Ag4 Ge2 La3 Sn2 (space group #12); HSE; computed energy gap: 0.0 eV
Eu1 Mg2 Sb2 (space group #164), neutral Kr interstitial, 30-atom host supercell; PBEsol+U; D(E) averaged from about 0.4 eV below to about 0.4 eV above EF: 0.037 states/eV per atom; spin polarisation near the Fermi level: 54.99 %; net μ_spin per cell: 42 μ_B; largest on-site spin moment: 6.747 μ_B
Co1 Ni1 Ru2 (space group #166); MACE-MPA-0 (machine-learned potential); compression modulus: 243 GPa
Ca2 Cl2 S1 (space group #166), 2D slab, 3 ML; r²SCAN+D3(BJ); ionisation energy: 7.4 eV
As2 Cu1 Pt1 Sr1 (space group #129); GGA-PBEsol; D(E) averaged from about 0.2 eV below to about 0.2 eV above EF: 0.240 states/eV per atom; Hill shear modulus: 38.58 GPa; polycrystalline Young's modulus (Hill): 102.4 GPa; elastic stiffness constant C11: 140.0 GPa; elastic stiffness constant C12: 73.58 GPa; elastic stiffness constant C13: 76.97 GPa
Cd1 Hg4 Te5 (space group #44), (010) slab, 11.5-Å-thick slab; HLE16; CBM depth below vacuum: 5.2 eV
B4 Mo2 Zr1 (space group #71), (010) slab, 8.2-Å-thick slab; HSE; WF: 4.5 eV
Ga2 Sn1 Ti5 (space group #69), Al on the Sn site, 1 in every 4 substituted; OFR2; D(E) averaged from about 0.4 eV below to about 0.4 eV above EF: 1.220 states/eV per atom
Nb2Co3Ag (space group Ama2), (010) surface, 12.4 Å film; GGA-PBEsol; WF: 4.1 eV
Ba2 O6 Ti1 Zr1 (space group #225); DSH+SOC; computed largest Eg near the Fermi energy: 4.935 eV; computed highest occupied to lowest unoccupied eigenvalue gap: 4.935 eV [measured: Ba2 O6 Ti1 Zr1 (alloy, Pm-3m): band gap 3.3 eV (diffuse reflectance)]
I2 S1 Sb2 Se1 (space group #6), 2D slab, 3 ML; rVV10; electron effective mass m*: 0.24 m_0
Mg1 Mo1 O6 Sc2 (space group #146); r²SCAN; largest on-site spin moment: 1.227 μ_B
Ag1 Au3 In4 Nb4 (space group #44); r²SCAN; D(E) averaged from about 0.4 eV below to about 0.4 eV above EF: 0.827 states/eV per atom; ΔH_mix relative to NbAuIn (P63/mmc) and NbAgIn (P63/mmc): 0.255 meV atom⁻¹
PdTl2Br6 (space group Fm-3m); r²SCAN; mean atomic volume: 30 Å^3/atom
TiMo3Se4Te4 (space group P3m1), neutral Te-on-Se antisite (site 4 of 4), 36-atom cell, from the pure elements; SOGGA (remark: doubtful: it includes the strain energy of another functional's geometry); ΔEf: 0.5 eV
Cu1 Pt3 (space group #166), (10-10) slab, 3.9-Å-thick slab; HSE (remark: doubtful: it includes the strain energy of another functional's geometry); surface energy σ: 1.9 J m⁻²
Ba3 I2 Si1 (space group #70), (010) slab, 6.9-Å-thick slab; HISS; ionisation energy: 2.8 eV
MgCd2ZnSe4 (space group P3m1), (11-20) surface, 4.2 Å film; HISS (remark: doubtful: it includes the strain energy of another functional's geometry); surface energy σ: 0.3 J m⁻²
alpha-SnSe, Ag on the Sn site, 1 in every 16 substituted; HSE; computed largest Eg near the Fermi energy: 0.901 eV; computed highest occupied to lowest unoccupied eigenvalue gap: 0.000 eV [measured: undoped SnSe (α, Pnma): band gap 0.86 eV]
Ag1 Zn2 Zr1 (space group #63); HSEsol; computed energy gap: 0.0 eV
Al1 Ga1 In2 Ni12 (space group #139); BEEF-vdW; magnetic moment per atom: 0.2 μB per atom
Hf9 Nb2 O3 Ta1 (space group #164); OFR2; D(E) averaged from about 0.4 eV below to about 0.4 eV above EF: 0.625 states/eV per atom
YTaN2O (space group Pmc21), (010) surface, 6.1 Å film; AM05; CBM depth below vacuum: 3.5 eV
Br5 Cl1 K1 Mg1 Sb1 (space group #1); r²SCAN; θD from the mean sound velocity: 140.1 K